First-principles data

With DFT-PBEsol, we obtain for GaTaO4 (gallium tantalate) [Cmmm] (uniaxially strained by +2% along [010]) a strain energy of 2.687 meV atom⁻¹ and a uniaxial stress (tension positive) of 4.092 GPa.
Calculations on BaHfRhP2 [F222] with r2SCAN-L yield a volume per atom of 22.1 Å^3/atom.
With SevenNet-l3i5 (machine-learned potential), we obtain for Cs2SrPbBi2 [P-4m2] (remark: doubtful: it relaxed to a cell whose proportions differ from the given one's by over 8%; without LO-TO splitting) a highest Γ-point phonon frequency of 92 cm⁻¹.
Calculations on AgAlTe2 (silver aluminum telluride) [P3m1] with hybrid DFT (HSE06) yield a computed band gap Eg of 0.53 eV. Experimentally, AgAlTe2 (I-42d) has a band gap of 2.27 eV (300 K, room-temperature measurement quoted from Tell et al.).
With r2SCAN+rVV10, we obtain for SnTiO3 [P2_1/m] (+2.4% isotropic strain within the (010) plane) a lowest q = 0 optical phonon frequency ν_opt (minus sign if imaginary) of 59.23 cm⁻¹.
With rev-vdW-DF2, we obtain for tetragonal germanium phosphide [I4mm] a D(E) averaged from about 0.2 eV below to about 0.2 eV above EF of 0.215 states/eV per atom, an average Fermi velocity of 14.30 10⁵ m/s and an energy relative to the P-3m1 phase of 3.90 meV atom⁻¹.
With DD-PBE0, we obtain for α-platinum dioxide [P-3m1] a computed minimum vertical band gap of 3.402 eV.
Calculations on Rb2PdAsP [P2_1/m] (-2.4% isotropic strain within the (001) plane) with DFT (LDA) yield a computed minimum vertical band gap of 0.748 eV.
With DFT (r2SCAN), we obtain for BaZnAl3 [I4mm] a lattice parameter a of 4.434 Å, a c lattice constant of 11.55 Å, a density ρ of 4.149 g/cm3 and a mean nearest-neighbour (NN) spacing of 2.823 Å.
Calculations on YScInAl [P4mm] with hybrid DFT (HSE06) yield a B0 of 68 GPa.
Calculations on AgCd2GaTe4 [I-42m] with DFT-PBEsol yield a B0 of 45 GPa.
With DFT (r2SCAN), we obtain for chalcopyrite magnesium silicon phosphide [I-42d] (-2.25% uniaxial deformation along [001], cell otherwise fixed) a strain energy of 3.026 meV atom⁻¹ and a uniaxial stress (tension positive) of -2.038 GPa.
With DFT-PBEsol, we obtain for FeBe3 [P4/mmm] (uniaxially strained by +0.8% along [110]) (remark: not the ground state) a D(E) averaged from about 0.4 eV below to about 0.4 eV above EF of 0.533 states/eV per atom, a frequency of the highest optical mode at Γ in the computed cell of 599.8 cm⁻¹, a largest on-site spin moment of 1.029 μ_B, a strain energy of 0.518 meV atom⁻¹ and a uniaxial stress (tension positive) of 2.004 GPa.
With DFT-PBEsol, we obtain for Mg3NBi [Pm-3m] (at 5 GPa) (remark: without LO-TO splitting) a highest Γ-point phonon frequency of 472 cm⁻¹.
With WC, we obtain for CaZnGe [F-43m] a volume per atom of 21.1 Å^3/atom.
With DFT (r2SCAN), we obtain for SrGeAs2O8 [C2/m] a volume per atom of 13.1 Å^3/atom.
Calculations on MgCd2ZnO4 [Amm2] with DFT (r2SCAN) yield an electron band mass of 0.17 mₑ.
With RPA@r2SCAN, we obtain for TaNbAsP [Imm2] an enthalpy of formation of -0.87 eV/atom.
Calculations on chalcopyrite silver gallium sulfide [I-42d] (uniaxially strained by +2.4% along [110]) with DFT-PBEsol (remark: without LO-TO splitting) yield a highest Γ-point phonon frequency of 352 cm⁻¹. In experiments on unstrained AgGaS2 (I-42d), the highest zone-centre phonon is 368.3 cm⁻¹ (E(TO) mode).
With DFT-PBEsol, we obtain for TiMoCu [P4/nmm] an electron-phonon resistivity at 300 K of 12.5 μΩ cm.
With DFT-PBEsol, we obtain for CrAu5 [Pmmm] (remark: doubtful: it relaxed to a cell whose proportions differ from the given one's by over 8%) a volume per atom of 16.6 Å^3/atom.
Calculations on In3Al3N2Sb4 [P3m1] with DFT (LDA) yield an enthalpy of formation of 0.05 eV/atom.
Calculations on ordered MgTe0.25Se0.75 [Pm-3m] (+2% isotropic strain within the (111) plane) with hybrid DFT (HSE06) yield a lattice parameter a of 5.651 Å, a density ρ of 4.251 g/cm3, a mean nearest-neighbour (NN) spacing of 2.826 Å, a minimum first-shell coordination distance d_min of Mg of 2.826 Å, a longest Mg–X distance (X = first-shell neighbor) of 2.826 Å and a lattice strain perpendicular to the (111) planes of -1.147 %.
With DFT (r2SCAN), we obtain for MgBe2ZnSe3S [Cm] a direction-averaged optical dielectric constant of 5.286 and a long-wavelength index of refraction (isotropic average) of 2.299.